Simulation summary

rhombohedral tin scandium telluride (SnSc<sub>2</sub>Te<sub>4</sub>) (R-3m) / rVV10 / lowest zone-center optical phonon frequency (negative if imaginary): 39.44 1/cm
cubic boron nitride (BN) (F-43m), uniaxial ε_[001] = +2%, ε<sub>⊥</sub> = 0 / r²SCAN / static k value: 7.1 [observed: unstrained BN (cubic, F-43m): static permittivity = 7.1 (300 K, IR reflectivity)]
ScInSb2S6 (R3m) / evGW@r2SCAN / computed band gap: 1.25 eV
Nb2RuAg (P4/mmm) / r²SCAN / lowest zone-center optical phonon frequency (negative if imaginary): 116.2 1/cm
rhombohedral copper zirconium chloride (Cu<sub>2</sub>ZrCl<sub>6</sub>) (R-3) / rVV10 / bulk modulus B: 21 GPa
TaRhNi2 (I4/mmm) / GGA-PBEsol / single-crystal elastic constant C33: 353.9 GPa / single-crystal elastic constant C44: 147.1 GPa / VRH Poisson's ratio: 0.309 / aggregate compressional wave velocity V<sub>P</sub>: 5.584 km/s / polycrystalline shear wave velocity: 2.937 km/s / elastic Debye temperature θ<sub>D</sub>: 418.6 K
tetragonal magnesium germanium phosphide (MgGeP<sub>2</sub>) (I-42d) / r²SCAN / unit cell dimension a: 5.765 Å / unit-cell edge length c: 10.62 Å / mass density: 2.991 g/cm³ / average nearest-neighbor distance: 2.384 Å [observed: MgGeP2 (sphalerite, F-43m): density = 2.92 g/cm³ (298 K, X-ray)]
rhombohedral MoSeTe (R3m) / r2SCAN+rVV10 / directional harmonic mean hole mass ⟨1/m<sub>h</sub>*⟩⁻¹: 1.083 mₑ
tetragonal intermetallic ZnMnSn (P4/nmm) / PBEsol+DMFT (remark: not the ground state) / largest persistent d-electron local moment in the paramagnet: 3.110 Bohr magnetons / instantaneous d-shell moment (maximum over sites): 3.345 Bohr magnetons
cubic intermetallic Li<sub>3</sub>Tl (Fm-3m), external pressure of 1.5 GPa / HSE / atomic volume: 17.4 Å3/atom [observed: Li3Tl (Fm-3m) at ambient pressure: volume = 18.55 Å³/atom (diffraction)]
hexagonal tantalum niobium vanadium nitride (Ta<sub>4</sub>NbVN<sub>6</sub>) (P-6) / MACE-MPA-0 (machine-learned potential) / E<sub>f</sub>: -0.96 eV atom⁻¹
YInCu2Te4 (P2/m) / r²SCAN (remark: without LO-TO splitting) / highest phonon wavenumber at q = 0 (without LO–TO splitting): 178 1/cm
tetragonal barium hafnium nitride (BaHfN<sub>2</sub>) (P4/nmm) / r²SCAN (remark: without LO-TO splitting) / highest phonon wavenumber at q = 0 (without LO–TO splitting): 717 1/cm
rhombohedral Y<sub>2</sub>SeH<sub>4</sub> (R-3m) / MACE-MPA-0 (machine-learned potential) / atomic volume: 12.7 Å3/atom
rhombohedral intermetallic MnRu<sub>4</sub>Ga<sub>3</sub> (R-3m) / SCAN+rVV10 (remark: not the ground state) / density of states N(E) averaged over approximately E<sub>F</sub> ± 0.2 eV: 0.670 states/eV per atom / electron spin polarization in an energy window around E<sub>F</sub>: 41.41 % / maximum local spin moment: 3.125 Bohr magnetons
monoclinic sodium thallium indium chloride (Na<sub>2</sub>TlInCl<sub>4</sub>) (P2/m) / HSE06+BSE / binding energy E<sub>bind</sub> of the lowest momentum-direct exciton: 0.954 eV / energy of the lowest optically active exciton: 2.861 eV / RI at 589 nm (incl. excitons): 2.239
trigonal intermetallic Rh<sub>2</sub>In<sub>3</sub> (P-3m1) / GGA-PBEsol / single-crystal elastic constant C33: 243.9 GPa / single-crystal elastic constant C44: 38.85 GPa / orientationally averaged unscreened plasma frequency: 5.461 eV / bare in-plane plasma frequency ω<sub>p</sub>,ab: 5.663 eV / Drude plasma frequency for light polarized along c: 5.032 eV / (ρλ)_avg over directions: 10.01 10⁻¹⁶ Ω m²
rhombohedral CaSb<sub>2</sub>SnO<sub>6</sub> (R3) / MACE-MPA-0 (machine-learned potential) / bulk modulus B: 42 GPa
monoclinic Na<sub>2</sub>YSbTe<sub>4</sub> (P2/m) / DD-r2SCANH / computed minimum vertical band gap: 1.883 eV
trigonal scandium gold sulfide (ScAuS<sub>2</sub>) (P3m1) / vdW-DF3-opt1 / directional harmonic mean hole mass ⟨1/m<sub>h</sub>*⟩⁻¹: 0.408 mₑ / energy difference ΔE with respect to the R-3m phase: 117.3 meV/atom
tetragonal rubidium lithium selenide (RbLiSe) (P4/nmm) / HSE / maximum zone-centre phonon frequency ω<sub>max</sub> of the modelled cell: 356.8 1/cm
monoclinic sodium thallium indium iodide (Na<sub>2</sub>TlInI<sub>4</sub>) (P2/m) / r²SCAN / lowest zone-center optical phonon frequency (negative if imaginary): 25.74 1/cm / average high-frequency dielectric constant: 4.287 / orientationally averaged refractive index in the long-wavelength limit: 2.071
orthorhombic indium gallium aluminum nitride (In<sub>2</sub>Ga<sub>2</sub>AlN<sub>5</sub>) (Imm2) / r²SCAN / atomic volume: 12.7 Å3/atom
monoclinic strontium tin telluride (SrSn<sub>5</sub>Te<sub>6</sub>) (C2/m) / GGA-PBEsol / polycrystalline shear wave velocity: 2.015 km/s / elastic Debye temperature θ<sub>D</sub>: 209.8 K